Calculated properties

| Compound | Space group | System | Functional | Remark | Result | experiment |
|---|---|---|---|---|---|---|
| Ti$_{3}$AlSi | Pm$\bar{3}$m | - | WC | - | enthalpy of formation 0.13 eV/atom | - |
| silver hydrogen difluoride | R$\bar{3}$m | - | GW (G0W0 from PBE) | - | theoretical smallest direct gap 4.812 eV | - |
| HfCo$_{2}$ | Fd$\bar{3}$m | - | r2SCAN meta-GGA | doubtful | cell volume per atom 13.6 Å³ per atom | volume = 13.68 Å³/atom (diffraction) |
| AgNi | P3m1 | - | DFT (PBEsol) | - | theoretical energy band gap 0.00 eV | - |
| TaReSe4 | P-6m2 | - | rev-vdW-DF2 | - | cell volume per atom 21.1 Å³ per atom | - |
| TiVGe$_{2}$Si$_{2}$ | C2 | same cell size and shape as TiTaGe$_{2}$Si$_{2}$ | DFT (PBEsol) | - | N(E) within ~0.2 eV of E$_{F}$ 0.393 states/eV per atom | - |
| GeSi$_{6}$C$_{7}$ | R3m | - | r2SCAN meta-GGA | - | m$_{h}$* (harmonic average over directions) 0.584 m₀ | - |
| HfNb$_{2}$CN$_{2}$ | I4mm | same cell size and shape as TiNb$_{2}$CN$_{2}$ | DFT (PBE) | - | N(E) within ~0.2 eV of E$_{F}$ 0.313 states/eV per atom; polarization-averaged intraband plasma energy 7.560 eV; ħω_p,ab 9.046 eV; direction-averaged ρλ 7.525 10⁻¹⁶ Ω m²; ab-plane ρ × λ 5.397 10⁻¹⁶ Ω m² | - |
| AlCu$_{2}$InO$_{4}$ | P$\bar{3}$m1 | -2.4% (0001) biaxial strain | MACE-MPA-0+D3(BJ) (machine-learned potential) | - | cell volume per atom 11.5 Å³ per atom | - |
| TaVCN | R3m | - | r2SCAN meta-GGA | doubtful: it includes the strain energy of another functional's geometry | enthalpy of formation -0.90 eV/atom | - |
| AgCuSn2 | P4mm | - | DFT-LDA | - | cell volume per atom 19.4 Å³ per atom | - |
| Co2Ni2GeSi3 | Pm | +0.8% biaxial strain in the (001) plane | PET-OMat-S (machine-learned potential) | - | elastic strain energy 1.257 meV atom⁻¹; mean in-plane stress (negative in compression) 2.074 GPa | - |
| PbSrHfSnO$_{6}$ | P4/mmm | - | SevenNet-0 (machine-learned potential) | - | cell volume per atom 14.1 Å³ per atom | - |
| GaAlO$_{3}$ | Pmn2$_{1}$ | -1% (001) biaxial strain | DFT (PBE) | - | cell volume per atom 13.6 Å³ per atom | - |
| PtCd$_{2}$ | Fm$\bar{3}$m | same cell size and shape as PtGa$_{2}$ | DFT (PBE) | - | N(E) within ~0.2 eV of E$_{F}$ 0.326 states/eV per atom; avg. Fermi velocity v$_{F}$ 10.39 10⁵ m/s; G$_{Hill}$ 3.74 GPa; Hill-averaged Young's modulus 11.17 GPa; c$_{11}$ 242.2 GPa; c$_{12}$ 212.7 GPa | - |
| rutile titanium(IV) oxide | P4$_{2}$/mnm | +3% (001) biaxial strain | GW (G0W0 from PBE) | - | theoretical energy band gap 3.29 eV | unstrained TiO2 (rutile, P42/mnm): band gap = 3.0 eV (bulk) |